DFT results

compound & space group & case & method & volume [Å³ per atom] & measured \\
\hline
Pd2NiSn4 & C2/m & - & MACE-MPA-0 (machine-learned potential) & 20.8 & - \\
orthorhombic cadmium diphosphide & - & - & hybrid DFT (HSE06) & 23.4 & volume = 23.07 Å³/atom (diffraction) \\
Cu4ZnHgSn2Se6Te2 & Cm & +3% uniaxial strain along [010] & optPBE-vdW & 26.9 & - \\
scheelite-type lutetium orthovanadate & - & -2.4% biaxial strain in the (110) plane & MACE-MPA-0 (machine-learned potential) & 11.4 & unstrained LuVO4 (I41/amd): volume = 12.80 Å³/atom (298 K, diffraction) \\
Ni6CuAgGa4 & I4/mmm & - & DFT (r2SCAN) & 12.1 & - \\
FrAg2CuS2 & C2/m & - & hybrid DFT (HSE06) & 33.2 & - \\
NaTaF6 & R-3m & - & DFT-PBEsol & 16.5 & - \\
hexagonal mercury oxide & - & +0.75% biaxial strain in the (10-10) plane & PET-OMat-S+D3(BJ) (machine-learned potential) & 17.0 & unstrained HgO (Imm2): volume = 16.13 Å³/atom (diffraction) \\